Computed values

rVV10+SOC run on MnSnS4 (P2/m), sheet, 1 layer finished: largest spin moment on one atom = 2.904 μB, largest orbital moment on one atom, in size = 0.002 μB
HISS run on BaAgVTe3 (P2_1/m), (100) surface plane, 7.8 Å film finished: largest spin moment on one atom = 2.298 μB
PBEsol+SOC run on Ba3Tb2O5Cl2 (I4/mmm) (remark: doubtful) finished: largest spin moment on one atom = 5.733 μB, largest orbital moment on one atom, in size = 1.168 μB
HSE06 run on fergusonite lutetium orthotantalate (C2/c), Re substitutional on Lu (Re_Lu), 1 in 4 (remark: doubtful) finished: largest spin moment on one atom = 1.222 μB
PBEsol+U+SOC run on plutonium oxide chloride (PuOCl) (P4/nmm) finished: largest spin moment on one atom = 4.682 μB, largest orbital moment on one atom, in size = 3.665 μB
PBEsol run on W2MnB2 (P4/mbm), neutral interstitial B (B_i), 30-atom cell (remark: not the ground state; doubtful) finished: largest spin moment on one atom = 1.629 μB
r²SCAN+rVV10 run on SrFe2OSe2 (Pmmn) (remark: not the ground state) finished: largest spin moment on one atom = 3.326 μB; vs lab value: ordered moment 3.5 μB (for Fe, 10 K, neutron powder diffraction)
r²SCAN+D3(BJ) run on Zr2TiVS8 (P-3m1), neutral Ti-on-Zr antisite (Ti_Zr), 36-atom cell (remark: doubtful: the cells may differ in a second way, such as a distortion that only some of them made, so their differences needn't come from the stated change) finished: largest spin moment on one atom = 1.361 μB